Bi1 Ru3 Sb1 Ti2 (space group Cm) by r2SCAN meta-GGA (remark: doubtful) -> electron band mass 0.69 m_0
Cl6 Cs2 Hg1 Pd1 (space group I4/mmm) by PET-OMAD-S+D3(BJ) (machine-learned potential) -> mean atomic volume 26.9 Å^3/atom [experimental value: volume = 30.03 Å³/atom (diffraction)]
silica (space group C2/m), As$_\text{O}$ center (site 8 of 8), sublattice concentration 1/24 by r2SCAN meta-GGA -> substitution energy 6.33 eV
C4 Mo1 Ta1 Zr2 (space group R3m), (11$\bar{2}$0)-oriented surface, 6.4 Å slab by r2SCAN+SOC (remark: doubtful: it includes the strain energy of another functional's geometry) -> surface energy γ 3.01 J m-2
Al2 Cd1 O6 Sn1 (space group R3), Tl$_\text{Cd}$ center, sublattice concentration 1/7 by DFT (PBEsol) (remark: doubtful: the moment doesn't fit the electron count, so bands are partly filled on this k-mesh) -> net spin magnetisation per cell 0.750 μB, largest atomic spin magnetic moment 0.156 μB
celestine (strontium sulfate) (space group Pnma), Se$_\text{S}$ center, 12.5% Se doping by r2SCAN meta-GGA -> theoretical widest gap in the density of states around E$_F$ 5.677 eV, theoretical HOMO-LUMO energy gap ΔE$_{HL}$ 5.677 eV
rubidium manganese trichloride (space group P4/mbm) by DFT (PBEsol) (remark: not the ground state; doubtful) -> electron band mass 1.16 m_0
O1-nickel dioxide, P$_\text{O}$ center, sublattice concentration 1/18 by rVV10 -> substitution energy -1.35 eV